formula & symmetry & case & experiment & theory & remark & result \\
\hline
FeCoPt intermetallic & No. 44 & - & - & EAM (force field) & without LO-TO splitting & highest Γ-point phonon frequency 255 1/cm \\
InScGaAlSe₆ & No. 146 & - & - & GGA-PBE & - & volume 24 Å³ per atom \\
BiSbGa₂Te₆ & - & ultrathin sheet, biaxial strain ε∥ = +3% & - & GGA-PBE & doubtful & electron affinity 4.7 eV \\
h-BN & P63/mmc & +1% biaxial strain in the (0001) plane & - & optB88-vdW & - & electron effective mass m* 0.52 m_0 \\
Th₂PO₂I & No. 99 & - & - & r2SCAN meta-GGA & - & Voigt–Reuss–Hill shear modulus 35.80 GPa; modulus of elasticity (Hill average) 85.79 GPa; elastic modulus C11 172.6 GPa; elastic modulus C12 14.08 GPa; elastic modulus C13 26.97 GPa \\
cubic diamond (carbon) & - & biaxial ε∥ = -1%, (001) plane & unstrained C (Fd-3m): volume 5.67 Å³/atom (diffraction) & PBE+D3(BJ) & - & volume 6 Å³ per atom \\
Ni₈SiGe₇ & No. 6 & (001) biaxial strain, ε∥ = +2.4%, ε⊥ = 0 & - & GGA-PBEsol & doubtful: the average over energy may be far from the value at the Fermi level itself, and can even change the other way & mean density of states in a window of roughly ±0.4 eV centred on EF 0.313 states/eV per atom \\
PtPd₃SiGe₃ & No. 6 & biaxial ε∥ = -1%, (001) plane & - & MS2 & - & calculated band gap 0.0 eV \\
sinoite (disilicon dinitride oxide) & - & biaxial ε∥ = +3%, (001) plane & - & DFT-LDA & without LO-TO splitting & highest Γ-point phonon frequency 1012 1/cm \\
MgY₄P₄O & No. 215 & - & - & MACE-MPA-0 (machine-learned potential) & without LO-TO splitting & highest Γ-point phonon frequency 484 1/cm \\
Fe₄GeSi₃ & No. 146 & biaxial ε∥ = +1%, (0001) plane & - & GGA-PBEsol & doubtful: the gap is so narrow that the bands may be crossed or inverted & calculated minimum direct band gap 0.133 eV \\
α-CsPbI3 & Pm-3m & - & - & PET-OMAD-S (machine-learned potential) & without LO-TO splitting & highest Γ-point phonon frequency 77 1/cm \\
trigonal tellurium & - & biaxial ε∥ = -0.75%, (0001) plane & unstrained Te (P3221): volume 33.77 Å³/atom (diffraction) & PBEsol+D3 & - & volume 31 Å³ per atom \\
MgSn₂CoO₄ (magnesium tin cobalt oxide) & No. 6 & - & - & GGA-PBEsol & - & avg. NN distance at the Sn site (4 neighbors) 2.444 Å \\
EuNiPdAl₉ intermetallic & No. 187 & - & - & GGA-PBEsol & - & mean density of states in a window of roughly ±0.4 eV centred on EF 0.557 states/eV per atom; DOS spin polarization near EF 37.61 %; largest atomic spin magnetic moment 6.601 μB \\
Ni3S2 & R32 & +2.4% biaxial strain in the (11-20) plane & - & PET-MAD-S 1.6 (machine-learned potential) & - & strain energy Es 9.338 meV/atom; average in-plane stress (tensile positive) 4.454 GPa \\
Ga₃PSb₂ & No. 20 & - & - & r2SCAN+rVV10 & doubtful: it includes the strain energy of another functional's geometry & energy relative to the I4̄m2 ordering -27.90 meV/atom \\
InGa3Se3S & P3m1 & +1.5% uniaxial strain along [1-100] & - & PET-MAD-S 1.6+D3(BJ) (machine-learned potential) & - & softest optical mode frequency at q = 0 (negative if unstable) 20.25 1/cm \\
MoVS3Se & P3m1 & -2.4% biaxial strain in the (0001) plane & - & WC & - & net magnetization 0.0 Bohr magnetons per atom \\
Sr₂CaZr₂O₇ (strontium calcium zirconium oxide) & No. 107 & - & - & r2SCAN meta-GGA & doubtful: it includes the strain energy of another functional's geometry & ΔEf -3.5 eV/atom \\
α-cristobalite silicon(IV) oxide & No. 92 & ε_[001] = +1%, uniaxial & unstrained SiO2 (P41212): volume 14.35 Å³/atom (diffraction) & non-SCC DFTB (tight binding) & - & volume 14 Å³ per atom \\
anatase TiO2 & I41/amd & - & volume 11.37 Å³/atom (298 K, diffraction) & GGA-PBE & - & volume 12 Å³ per atom \\
AlPO4 & P3121 & on the lattice of FePO4 & - & r2SCAN meta-GGA & doubtful & directionally averaged hole effective mass (harmonic mean) 3.353 m_0 \\
AlCu & R-3m & -3% biaxial strain in the (0001) plane & unstrained AlCu (η, C2/m): density 5.31 g/cm³ & GGA-PBEsol & - & a 2.666 Å; lattice parameter c 12.39 Å; crystal density 5.912 g/cc; mean NN distance 2.576 Å; d_min(Al–first shell) 2.576 Å; largest Al–ligand distance in the first coordination shell 2.666 Å \\
rock-salt InN & Fm-3m & - & InN (P63mc): formation enthalpy -4.2 kcal/mol, or -0.0911 eV/atom (298 K) & PBE+rVV10L & - & ΔEf 0.2 eV/atom \\
cadmium(II) telluride & - & - & formation enthalpy -92.5 kJ/mol (single crystal, 298 K) & PET-OMat-S (machine-learned potential) & doubtful: it includes the strain energy of another functional's geometry & ΔEf -0.5 eV/atom \\
TaO2F & P42/mmc & at 1.5 GPa & - & GGA-PBE & doubtful & directionally averaged hole effective mass (harmonic mean) 2.165 m_0 \\
YLuSi₂O₇ & No. 5 & - & - & GGA-PBEsol & without LO-TO splitting & highest Γ-point phonon frequency 1062 1/cm \\
Y2InGaO6 & R3 & at 12 GPa & - & GGA-PBEsol & doubtful & directionally averaged hole effective mass (harmonic mean) 2.364 m_0 \\
CdSiSb₂ & No. 123 & - & - & GGA-PBEsol & - & ΔEf 0.3 eV/atom \\
InBN₂ & No. 156 & - & - & PET-OMat-S (machine-learned potential) & - & softest optical mode frequency at q = 0 (negative if unstable) 166.6 1/cm \\
GaSc₂N₃ (gallium scandium nitride) & No. 164 & - & - & r2SCAN meta-GGA & - & ΔEf -1.5 eV/atom \\